Calculated properties

When Nb4Cu8Al3Ga (I4/mmm) is calculated with DFT (PBEsol), the mean density of states in a window of roughly ±0.4 eV centred on E_F is 0.527 states/eV per atom and the mixing energy relative to NbCu2Al and NbCu2Ga in the P4/mmm structure is -1.008 meV/atom.

When neutral bismuth on the yttrium site (11-fold site) in Y6CuBi2 (P31m) (27 atoms per supercell) is calculated with DFT (PBEsol) (remark: doubtful: two programs disagree under PBEsol), the mean density of states in a window of roughly ±0.4 eV centred on E_F is 1.135 states/eV per atom, the net spin magnetisation per cell is 0.127 μ_B and the max. atomic spin moment m_s is 0.009 μ_B.

When a neutral indium monovacancy (site 1 of 2) in In5Ga3Te8 (I4/mmm) (32 atoms per supercell) is calculated with r2SCAN meta-GGA, the mean density of states in a window of roughly ±0.4 eV centred on E_F is 0.369 states/eV per atom.

When Co substituting for Cr in LaCr2P2 (I4/mmm) (1 in 10) is calculated with r2SCAN meta-GGA, the mean density of states in a window of roughly ±0.4 eV centred on E_F is 0.737 states/eV per atom, the spin polarisation of the electronic states near the Fermi level is 10.91 %, the net spin magnetisation per cell is 15.67 μ_B and the max. atomic spin moment m_s is 2.182 μ_B.

When FeCo5 (P-62m) is calculated with DFT (PBEsol), the mean density of states in a window of roughly ±0.4 eV centred on E_F is 1.291 states/eV per atom, the spin polarisation of the electronic states near the Fermi level is -27.93 % and the max. atomic spin moment m_s is 2.392 μ_B.

We ran optB88-vdW on Fe5GaAl2 (I4/mmm) and found that its mean density of states in a window of roughly ±0.4 eV centred on E_F is 1.023 states/eV per atom, its spin polarisation of the electronic states near the Fermi level is -26.91 % and its max. atomic spin moment m_s is 2.125 μ_B.

We ran r2SCAN+SOC on V15Pt (Pm-3m) and found that its mean density of states in a window of roughly ±0.4 eV centred on E_F is 1.313 states/eV per atom.

We ran r2SCAN meta-GGA on a substitutional nickel impurity at the copper site in Ti3CuAl2 (P2/m) (1/4 substitution) and found that its mean density of states in a window of roughly ±0.4 eV centred on E_F is 0.930 states/eV per atom.

We ran rev-vdW-DF2 on Sr2FeO3Br (P4/nmm) and found that its mean density of states in a window of roughly ±0.4 eV centred on E_F is 0.402 states/eV per atom and its max. atomic spin moment m_s is 3.419 μ_B.

When manganese silicon telluride (P-31c) is calculated with DFT (PBEsol) (remark: not the ground state; doubtful: the moment doesn't fit the electron count, so bands are partly filled on this k-mesh), the mean density of states in a window of roughly ±0.4 eV centred on E_F is 0.566 states/eV per atom, the spin polarisation of the electronic states near the Fermi level is -12.73 % and the max. atomic spin moment m_s is 3.998 μ_B. Experimentally, it has an ordered moment of 4.55 μB (for Mn, neutron diffraction).

When Ni6AlTe2 (Cm) is calculated with r2SCAN meta-GGA, the mean density of states in a window of roughly ±0.4 eV centred on E_F is 0.717 states/eV per atom.

We ran SCAN on a substitutional sodium impurity at the chromium site in cubic Laves phase NbCr2 (1/16 substitution) and found that its mean density of states in a window of roughly ±0.4 eV centred on E_F is 0.869 states/eV per atom.

When a neutral sulfur monovacancy (site 6 of 8) in V2WMoS8 (P3m1) (36 atoms per supercell) is calculated with rVV10, the mean density of states in a window of roughly ±0.4 eV centred on E_F is 0.264 states/eV per atom, the spin polarisation of the electronic states near the Fermi level is -32.88 %, the net spin magnetisation per cell is 5.255 μ_B and the max. atomic spin moment m_s is 0.806 μ_B.

We ran MS-B86bl on La4Au3Ag (Pm) and found that its mean density of states in a window of roughly ±0.4 eV centred on E_F is 0.847 states/eV per atom.

When a substitutional copper impurity at the iron site in Be12Fe (I4/mmm) (1/4 substitution) is calculated with r2SCAN meta-GGA, the mean density of states in a window of roughly ±0.4 eV centred on E_F is 0.162 states/eV per atom.

When BaMg3La2 (P4/mmm) is calculated with DFT (PBEsol), the mean density of states in a window of roughly ±0.4 eV centred on E_F is 1.005 states/eV per atom.